Calculated properties

## tetragonal Tl<sub>2</sub>PbCuCl<sub>6</sub> (#107)
HSE06 results
calculated minimum direct band gap: 0.45 eV

## K2BaCd2O4 (C2/m)
r²SCAN results
calculated minimum direct band gap: 1.85 eV

## tetragonal K<sub>2</sub>MnGeTe<sub>4</sub> (#121)
HSE06 results
calculated minimum direct band gap: 1.42 eV
calculated SOC-corrected band gap: 1.09 eV

## triclinic C<sub>11</sub>H<sub>10</sub>N<sub>2</sub>O<sub>4</sub> (#2)
HSE06 results
calculated minimum direct band gap: 3.94 eV
calculated SOC-corrected band gap: 3.91 eV

## rhombohedral CsNaHg<sub>2</sub>Br<sub>6</sub> (#148)
HSE06 results
calculated minimum direct band gap: 3.28 eV
calculated SOC-corrected band gap: 3.13 eV
calculated lowest direct energy gap with spin–orbit effects: 3.15 eV

## C10H17NO5S (C2)
HSE06 results
calculated minimum direct band gap: 5.21 eV
calculated SOC-corrected band gap: 5.21 eV

## Sc2CBr2 (P-3m1)
HSE06 results
calculated minimum direct band gap: 2.01 eV
calculated SOC-corrected band gap: 1.42 eV

## K5U2O4F9 (C2/c)
r²SCAN results
calculated minimum direct band gap: 3.09 eV
calculated SOC-corrected band gap: 2.69 eV

## HgGa2Br8 (C2/m)
r2SCAN+rVV10 results
calculated minimum direct band gap: 2.47 eV
calculated SOC-corrected band gap: 2.41 eV

## Cs2F2I4Ti (C2/m, No. 12)
HSE06 results
calculated minimum direct band gap: 1.83 eV
calculated SOC-corrected band gap: 1.73 eV
calculated lowest direct energy gap with spin–orbit effects: 1.79 eV

## C24H18Cl4Mn2N12 (P-1)
HSE06 results
calculated minimum direct band gap: 2.49 eV

## double perovskite Sr<sub>2</sub>HoNbO<sub>6</sub>
HSE06 results
remark: 4f levels left out
calculated minimum direct band gap: 4.93 eV

## monoclinic Cs<sub>2</sub>U<sub>3</sub>(HPO<sub>3</sub>)<sub>4</sub>(PO<sub>4</sub>)<sub>2</sub> (#12)
r2SCAN+U results
calculated minimum direct band gap: 1.93 eV
calculated SOC-corrected band gap: 1.66 eV

## monoclinic ZnPu<sub>2</sub>F<sub>8</sub> (#12)
HSE06 results
calculated minimum direct band gap: 3.78 eV

## trigonal Pu<sub>3</sub>I<sub>7</sub>Cl (#156)
HSE06 results
calculated minimum direct band gap: 0.22 eV

## triclinic C<sub>18</sub>H<sub>18</sub>ClFeN (#2)
HSE06 results
calculated minimum direct band gap: 4.12 eV
calculated SOC-corrected band gap: 4.00 eV

## tetragonal NiCoFeF<sub>6</sub> (#102)
HSE06 results
calculated minimum direct band gap: 3.60 eV

## orthorhombic PbYCuS<sub>3</sub> (#62)
HSE06 results
calculated minimum direct band gap: 2.53 eV
calculated SOC-corrected band gap: 2.09 eV
calculated lowest direct energy gap with spin–orbit effects: 2.25 eV

## tetragonal Tl<sub>2</sub>Ac<sub>2</sub>Ti<sub>3</sub>O<sub>10</sub> (#139)
r2SCAN+rVV10 results
calculated minimum direct band gap: 2.45 eV
calculated SOC-corrected band gap: 1.76 eV

## LaScGe2O7 (C2)
GW (G₀W₀@r2SCAN) results
calculated minimum direct band gap: 6.52 eV
renormalisation factor Z at the valence-band maximum: 0.77
Z<sub>CBM</sub>: 0.84
calculated SOC-corrected band gap: 6.52 eV
calculated lowest direct energy gap with spin–orbit effects: 6.52 eV

## tetragonal K<sub>2</sub>Ca<sub>2</sub>BiSb (#99)
HSE06 results
calculated minimum direct band gap: 1.95 eV
calculated SOC-corrected band gap: 1.50 eV
calculated lowest direct energy gap with spin–orbit effects: 1.50 eV

## monoclinic BiAuOS (#4)
HSE06 results
calculated minimum direct band gap: 1.98 eV
calculated SOC-corrected band gap: 1.60 eV
calculated lowest direct energy gap with spin–orbit effects: 1.61 eV

## hexagonal Li3Sb (P63/mmc)
r²SCAN results
calculated minimum direct band gap: 2.33 eV
calculated SOC-corrected band gap: 0.66 eV
experiment: band gap 1.0 eV (α, Na3As type, thermal gap, approximate); Li3Sb (Fm-3m): smallest direct gap 3.1 eV (film, optical)

## monoclinic Tl<sub>2</sub>HgAuCl<sub>6</sub> (#12)
r2SCAN+rVV10 results
calculated minimum direct band gap: 0.69 eV
calculated SOC-corrected band gap: 0.63 eV